First-principles data

[PET-MAD-S 1.6 (machine-learned potential)] orthorhombic RuTi₃ (space group Immm), +2% isotropic strain within the (001) plane (remark: without LO-TO splitting): ω_max(Γ) = 276 1/cm
[HSE06] orthorhombic Al₃Au₂PtTi₂Hf (space group Amm2): density of electronic states g(E) within roughly 0.2 eV on either side of the Fermi level = 0.283 states/eV per atom
[HSE06] cubic InPdHfMg (space group F4̄3m): ΔEf = -0.44 eV/atom
[PET-OMat-S (machine-learned potential)] Cr3N (space group P6322), -4.5% biaxial strain in the (0001) plane: average volume per atom = 9.7 Å³/atom
[PBEsol] rhombohedral MgGePAs (space group R3m) (remark: without LO-TO splitting): ω_max(Γ) = 399 1/cm
[r2SCAN] tetragonal Zn₂La₄SrBaO₁₀ (space group I422): static dielectric constant = 48.8
[r2SCAN] tetragonal CdSiN₂ (space group I4̄2d), at 10 GPa: wavenumber of the lowest-lying optical phonon at the Brillouin zone centre (negative if imaginary) = 133.5 1/cm, average electronic part of the relative permittivity = 5.229, direction-averaged n(0) = 2.287, optical anisotropy Δn (ne − no) = -0.060
[r²SCANh] CdHgSeTe (space group P3m1): calculated minimum direct energy gap = 0.291 eV
[r²SCAN+D3(BJ)] A15 Ta₃Sb: density of electronic states g(E) within roughly 0.2 eV on either side of the Fermi level = 0.366 states/eV per atom
[GW (G₀W₀@HSE06)] monoclinic SnGe₃S₄ (space group Pm), +2.4% isotropic strain within the (001) plane: calculated VBM–CBM gap = 1.86 eV [lab value: Ge0.75Sn0.25S (Pnma): band gap 1.4 eV (nanostructure, diffuse reflectance)]
[PBEsol+SOC] tetragonal NiAg₂W (space group P4/mmm): density of electronic states g(E) within roughly 0.2 eV on either side of the Fermi level = 1.174 states/eV per atom
[PET-OMAD-S (machine-learned potential)] SrYAl4 (space group F-43m), +1% biaxial strain in the (110) plane, other dimensions held: total energy per atom referenced to zero strain = 1.895 meV/atom, mean in-plane normal stress in the tension-positive convention = 1.433 GPa
[PBEsol] tetragonal PtIr (space group P4/nmm): Debye temperature from elastic constants = 346.4 K
[PBEsol] monoclinic CrTiNa₂Se₄ (space group P2/m): vt (polycrystal) = 2.468 km/s, Debye temperature from elastic constants = 298.3 K
[r²SCAN+D3(BJ)-ATM] orthorhombic ScLaO₃, uniaxial [010] strain of +2.4% (remark: without LO-TO splitting): ω_max(Γ) = 671 1/cm
[r2SCAN] trigonal Al₂LaYSi₂ (space group P3̄m1), with the lattice vectors of CaLaAl₂Si₂: avg. NN distance rNN = 2.697 Å, mean distance d_avg of the 12 nearest atoms from the Y site = 3.216 Å